Volume: calculated and measured

rock-salt NdS
- calculated, DFT (PBE): 24.18 Å³/atom
- calculated, MACE-MPA-0 (machine-learned potential): 23.81 Å³/atom
- calculated, PBEsol+U: 22.8 Å³/atom
- calculated, r2SCAN meta-GGA: 24.04 Å³/atom
- calculated, PBE+U: 23.7 Å³/atom
- calculated, PET-OMat-S (machine-learned potential): 23.79 Å³/atom
- calculated, SCAN: 23.79 Å³/atom
- calculated, CHGNet 0.3.0 (machine-learned potential): 23.79 Å³/atom
- lab: 22.92 Å³/atom (diffraction)
- lab: 23.33 Å³/atom (diffraction)

PdBi (P63/mmc)
- calculated, MS2: 22.09 Å³/atom
- calculated, PW91: 23.61 Å³/atom
- calculated, DFT-LDA: 21.44 Å³/atom
- calculated, r²SCAN+rVV10: 22.28 Å³/atom
- calculated, r2SCAN meta-GGA: 22.63 Å³/atom
- calculated, DFT (PBE): 23.26 Å³/atom
- calculated, DFT (PBEsol): 22.12 Å³/atom
- calculated, PET-OMat-S (machine-learned potential): 23.27 Å³/atom
- lab: 22.04 Å³/atom (diffraction)

BaZnFeF7 (P21/c)
- calculated, r²SCAN+U: 13.19 Å³/atom
- lab: 13.37 Å³/atom (293 K, diffraction)

KPr(SO4)2 (P-1)
- calculated, r2SCAN meta-GGA: 13.34 Å³/atom
- lab: 13.17 Å³/atom (diffraction)

IrPdB (Fdd2)
- calculated, DFT (PBE): 12.59 Å³/atom
- calculated, r2SCAN meta-GGA: 12.39 Å³/atom
- lab: 12.26 Å³/atom (diffraction)

Gd2Mo2C3 (C2/m)
- calculated, r2SCAN meta-GGA: 15.12 Å³/atom
- calculated, DFT (PBE): 15.16 Å³/atom
- lab: 15.07 Å³/atom (293 K, diffraction)

Cs5SiP3 (Pnma)
- calculated, r²SCAN+rVV10: 35.77 Å³/atom
- lab: 36.51 Å³/atom (diffraction)

C14H6K2O18Tb2 (P-1)
- calculated, r²SCAN+rVV10: 11.44 Å³/atom
- lab: 11.90 Å³/atom (293 K, diffraction)

RbPrTe4 (P4/nbm)
- calculated, r²SCAN+rVV10: 36.63 Å³/atom
- calculated, r2SCAN meta-GGA: 37.7 Å³/atom
- calculated, r²SCANh: 37.6 Å³/atom
- calculated, DFT (PBE): 38.11 Å³/atom
- lab: 36.39 Å³/atom (diffraction)

Tl2ZrS3 (P21/m)
- calculated, rev-vdW-DF2: 25.46 Å³/atom
- calculated, r2SCAN meta-GGA: 26.11 Å³/atom
- calculated, r²SCAN+rVV10: 25.28 Å³/atom
- calculated, DFT (PBE): 26.88 Å³/atom
- lab: 25.30 Å³/atom (293 K, diffraction)

SrBi2Ta2O9 (Cmc21)
- calculated, r²SCAN+rVV10: 16.33 Å³/atom
- lab: 13.65 Å³/atom (diffraction)

C10H10Cl4I2N2O2U (C2/m)
- calculated, r²SCAN+rVV10: 14.93 Å³/atom
- lab: 15.22 Å³/atom (293 K, diffraction)

SmVO3 (Pm-3m)
- calculated, PET-OMat-S (machine-learned potential): 12.01 Å³/atom
- calculated, DFT (PBEsol): 10.97 Å³/atom
- lab: 11.77 Å³/atom (diffraction)

KGdS2 (R-3m)
- calculated, MACE-MPA-0 (machine-learned potential): 26.88 Å³/atom
- calculated, SevenNet-0 (machine-learned potential): 26.89 Å³/atom
- calculated, r2SCAN meta-GGA: 26.5 Å³/atom
- calculated, DFT (PBE): 26.83 Å³/atom
- calculated, DFT (PBEsol): 25.61 Å³/atom
- calculated, r²SCAN+rVV10: 26.06 Å³/atom
- calculated, HSE06 hybrid DFT: 26.63 Å³/atom
- lab: 26.20 Å³/atom (303 K, diffraction)
- lab: 26.29 Å³/atom (293 K, diffraction)

C15 NbCo2 (Fd-3m)
- calculated, HSE06 hybrid DFT: 12.27 Å³/atom
- calculated, DFT-LDA: 11.94 Å³/atom
- calculated, BEEF-vdW: 12.85 Å³/atom
- calculated, revPBE: 12.89 Å³/atom
- calculated, r2SCAN meta-GGA: 12.39 Å³/atom
- calculated, DFT (PBEsol): 12.23 Å³/atom
- calculated, PBE0: 13.73 Å³/atom
- calculated, DFT (PBE): 12.63 Å³/atom
- lab: 12.95 Å³/atom (diffraction)

K2SrP4O12 (I-4)
- calculated, HSE06 hybrid DFT: 15.3 Å³/atom
- calculated, r2SCAN meta-GGA: 14.81 Å³/atom
- calculated, DFT (PBE): 15.78 Å³/atom
- calculated, PBE0: 15.26 Å³/atom
- lab: 14.74 Å³/atom (296 K, diffraction)
- lab: 14.83 Å³/atom (diffraction)